Formula	Symmetry	Functional	Remark	Average volume per atom [Å³/atom]	experimental value
AlInP2	P-4m2, no. 115	CHGNet 0.3.0 (machine-learned potential)	-	23.0	-
LaYTaNbO8	C2, no. 5	GGA-PBEsol	-	12.8	-
Ga2Te5	I4/m	GGA-PBE	-	33.5	-
Sr2MoRuO6	I4/m, no. 87	MACE-MPA-0 (machine-learned potential)	-	12.9	-
monoclinic strontium zinc tungstate	-	GGA-PBE	-	13.0	volume 12.52 Å³/atom (diffraction)
MgGeSi2N4	I-4, no. 82	GGA-PBE	-	11.6	-
CoPdNi	P3m1	GGA-PBEsol	-	12.0	-
Ca2ZrTiO6	C2/m, no. 12	PBE+U	-	12.5	-
Bi4AsTe2Se2Br	Cm, no. 8	PBE+D3(BJ)	-	30.4	-
InGaSe2	P3m1, no. 156	PBE+D3(BJ)	-	26.8	-
W3Au5	Im-3m	PET-OMat-S (machine-learned potential)	-	17.2	-
CoAl6	Immm	PET-OMat-S (machine-learned potential)	-	14.9	-
chromium niobate	I-4m2, no. 119	GGA-PBE	-	12.2	-
CdSb2	Pna21	GGA-PBE	-	37.2	-
Cd4Te3Se	P-43m	bond-order (force field)	-	32.3	-
wurtzite beryllium oxide	P6_3mc, no. 186	GGA-PBEsol	-	6.9	volume 6.90 Å³/atom (diffraction)
niobium	-	ADP (force field)	-	17.7	volume 17.98 Å³/atom (diffraction)
Bi3SbTe6	Pm, no. 6	PBE+D3(BJ)	-	33.6	-
cesium lithium chromate	F-43m, no. 216	r2SCAN meta-GGA	-	19.1	-
rock-salt scandium nitride	Fm-3m, no. 225	PET-MAD-S 1.6 (machine-learned potential)	-	11.2	volume 11.39 Å³/atom (diffraction)
AlB3N2P2	P2_1/m, no. 11	PET-MAD-S 1.6+D3(BJ) (machine-learned potential)	-	13.1	-
Li3AgPd2H4	Amm2, no. 38	GGA-PBE	doubtful: it relaxed to a cell whose proportions differ from the given one's by over 8%	10.5	-
CaCuAlSb2	P3m1	MACE-MPA-0 (machine-learned potential)	-	26.5	-
monoclinic lithium zirconate	C2/c, no. 15	MACE-MPA-0 (machine-learned potential)	-	10.5	-